Computed values

| Compound | Symmetry | System | Method | Remark | Result | experiment |
|---|---|---|---|---|---|---|
| sc arsenic | - | - | LDA | - | density of states within about 0.2 eV of the Fermi level 0.416 states/eV per atom; mean Fermi velocity 16.22 10⁵ m/s; shear modulus (Hill average) 41.31 GPa; Young's modulus (Hill average) 107.3 GPa; elastic constant C11 203.7 GPa; elastic constant C12 31.19 GPa | As (R-3m): Young's modulus 39 GPa |
| TiGeO4 | P21/c | -3% uniaxial strain along [100] | HSEsol | - | computed band gap 3.22 eV | - |
| HfWSi4 | Amm2 | - | PET-OMat-S (machine-learned potential) | - | shear modulus (Hill average) 59.14 GPa; Young's modulus (Hill average) 156.9 GPa | - |
| Co3Pd2Ni2 | R3m, No. 160 | - | EAM (force field) | - | elastic constant C44 49.11 GPa | - |
| FePt2Ni | P4/mmm, No. 123 | - | RPBE | - | formation energy -0.21 eV per atom | - |
| Y2AlVO7 | Cm | on the lattice of Y2GaVO7 | SCAN | - | computed smallest direct gap 3.155 eV | - |
| TaW3N4 | P-3m1, No. 164 | - | PET-OMat-S (machine-learned potential) | - | volume 10.5 Å³ per atom | - |
| fluorite-type Al2Cu | Fm-3m, No. 225 | pressurized to 5 GPa | PBEsol | - | lattice constant a 5.638 Å; density 4.354 g/cm³; mean distance to the nearest neighbour 2.442 Å; shortest distance from Cu to its first shell of neighbours 2.442 Å; longest distance from Cu to its first shell of neighbours 2.442 Å; change in volume -4.345 % | Al2Cu (θ, I4/mcm) at ambient pressure: density 4.36 g/cm³ |
| Ti2WCN2 | Imm2, No. 44 | - | PET-OMAD-S (machine-learned potential) | - | bulk modulus 282 GPa | - |
| Hf2TiS6 | - | freestanding sheet, biaxial strain ε∥ = +1.5% | HSE06 | - | ionization energy 6.77 eV | - |
| FePdAs2Se2 | P21 | - | GLLB-SC | - | computed band gap 0.46 eV | - |
| ordered W0.25Mo0.75Te2 | Pm, No. 6 | - | optB88-vdW | - | density of states within about 0.4 eV of the Fermi level 0.355 states/eV per atom | - |
| LaYTi2Se6 | Fm-3m, No. 225 | - | RPBE | - | volume 24.9 Å³ per atom | - |
| KAgVF6 | F-43m, No. 216 | lattice parameters set to KNaVF6 values | PBEsol | - | density of states within about 0.2 eV of the Fermi level 0.843 states/eV per atom; spin polarisation near the Fermi level 100 %; largest spin moment on one atom 0.966 μB | - |
| InScAsI | P-6m2, No. 187 | - | PET-OMat-S (machine-learned potential) | doubtful: it includes the strain energy of another functional's geometry | formation energy -0.60 eV per atom | - |
| TaCo | Pm-3m | - | PBEsol | not the ground state | density 14.32 g/cm³; mean distance to the nearest neighbour 2.624 Å; lattice constant a 3.030 Å; mean distance from the Ta site to its 8 nearest neighbours 2.624 Å | - |
| Hf2SnS3Se3 | - | sheet, +3% biaxial strain in its plane | HSE06@PBE | - | computed band gap 1.41 eV | - |
| V2IrNiSi2 | R3m, No. 160 | - | PBE | - | density of states within about 0.2 eV of the Fermi level 0.765 states/eV per atom; spin polarisation near the Fermi level 87.57 %; largest spin moment on one atom 0.924 μB | - |
| Cs2RbInF6 | Fm-3m | - | r2SCAN | - | computed smallest direct gap 6.214 eV | - |
| CrSe2 (chromium diselenide) | P63/mmc, No. 194 | biaxially strained by +2% in the (0001) plane | rVV10 | doubtful: the differences between the cells may be largely numerical noise or rounding; without LO-TO splitting | highest zone-center phonon 379 cm⁻¹ | - |
| ZB indium phosphide | - | biaxially strained by +1.5% in the (001) plane | PBEsol | - | computed band gap 0.42 eV | unstrained InP (cubic (-43m), F-43m): band gap 1.35 eV |
| CsSnCl2Br perovskite | P4/mmm, No. 123 | - | WC | - | computed smallest direct gap 0.415 eV | CsSnCl2Br (alloy, Pm-3m): band gap 2.42 eV (diffuse reflectance) |
| RbO4Cl | F-43m, No. 216 | biaxially strained by +2.4% in the (001) plane | LDA | doubtful | hole mass (harmonic mean over directions) 2.233 m_e | - |
| Ba2FeNbO6 | P4/mmm | - | r2SCAN+rVV10 | not the ground state | volume 13.3 Å³ per atom | - |
| AlCu | P4/mmm, No. 123 | - | PBEsol | without LO-TO splitting | highest zone-center phonon 262 cm⁻¹ | - |
| YScGaN3 | P3m1, No. 156 | - | PBEsol | - | density 5.869 g/cm³; mean distance to the nearest neighbour 2.237 Å; lattice constant a 3.231 Å; lattice constant c 7.686 Å; mean distance from the Ga site to its 6 nearest neighbours 2.198 Å | - |
| ZrP | Fm-3m | at 2.5 GPa | LAK | - | volume 18.6 Å³ per atom | ZrP (Fm-3m) at ambient pressure: volume 18.30 Å³/atom (diffraction) |
| Bi7As3 | Cm, No. 8 | biaxially strained by -2% in the (010) plane | LDA | - | energy relative to the unstrained cell 6.274 meV/atom; mean in-plane stress, positive in tension -1.685 GPa | - |
| Ga2AlBAs4 | Pm, No. 6 | uniaxial strain ε = +1.5% along [100] | PBE | - | hole mass (harmonic mean over directions) 0.114 m_e; energy relative to the unstrained cell 1.442 meV/atom; uniaxial stress, positive in tension 1.513 GPa | - |
| ZrTi2N3 | Immm, No. 71 | biaxially strained by +0.5% in the (001) plane | r2SCAN+rVV10 | - | computed band gap 0.00 eV | - |
| InAgHf2O6 | I-42m | - | PBE | - | formation energy -2.36 eV per atom | - |
| CuGaSSe | Cc, No. 9 | biaxially strained by -2.4% in the (100) plane | AM05+U | - | volume 19.3 Å³ per atom | - |